Crystal	Space group	Method	Volume [Å³ per atom]	lab value
Pr3Ga3Ge2O10S3	P-62c	BLYP	16.7	-
RuGa2	No. 70	r2SCAN+D4	13.8	-
Tb4GaSbS9	Aea2	DFT-PBE	22.4	volume = 21.94 Å³/atom (293 K, diffraction)
hcp Zn	P63/mmc	OFR2	14.2	volume = 15.21 Å³/atom (diffraction)
BaMnO3 (barium manganese trioxide)	No. 186	optB86b-vdW	13.3	BaMnO3 (P63/mmc): volume = 13.03 Å³/atom (diffraction)
Nd3Ga3Ge2O10S3	No. 190	DFT-PBEsol	15.1	-
tetragonal CsAuBr3 perovskite	I4/mmm	MS2	34.6	-
antifluorite dipotassium monosulfide	-	DFT-r2SCAN	33.8	volume = 33.65 Å³/atom (diffraction)
Bi12GeO20	No. 197	revPBE	17.4	volume = 15.82 Å³/atom (diffraction)
LiCa3OsO6	No. 167	revPBE	12.8	volume = 12.17 Å³/atom (290 K, diffraction)
awaruite (FeNi3)	-	DFT-PBE	11.1	volume = 11.14 Å³/atom (diffraction)
monoclinic NaSbS2	C2/c	r2SCAN+rVV10	23.6	NaSbS2 (P-1): volume = 23.95 Å³/atom (diffraction)
Fe3Si (triiron silicide)	No. 225	BLYP	11.5	volume = 11.34 Å³/atom (diffraction)
zinc-blende GaN	F-43m	B3LYP	11.7	GaN (P63mc): volume = 11.52 Å³/atom (diffraction)
YAu3	Pmmn	revTPSS	19.2	-
CdCl2-type cobaltous chloride	-	HSEsol	22.0	volume = 21.09 Å³/atom (diffraction)
bytízite (Cu3SbSe3)	-	rVV10	21.8	volume = 20.70 Å³/atom (diffraction)
Li3Al2	R-3m	PET-OMATPES (a learned potential that was trained on r2SCAN), at its own relaxed structure and not DFT's	16.1	-
iridarsenite (iridium diarsenide)	No. 14	PBE0	17.4	volume = 17.34 Å³/atom (diffraction)
hexagonal Pd2Ge	-	optB86b-vdW	15.0	-
Rb2In2(Te4O10)(TeO3)2	No. 2	revPBE	19.8	volume = 17.27 Å³/atom (298 K, diffraction)
triclinic cupric tungstate	-	HSE06+D3	10.9	volume = 11.10 Å³/atom (diffraction)
Nb2AlC MAX phase	No. 194	rVV10	14.8	-
cubic indium monoarsenide	No. 216	RPBE	30.6	volume = 27.79 Å³/atom (diffraction)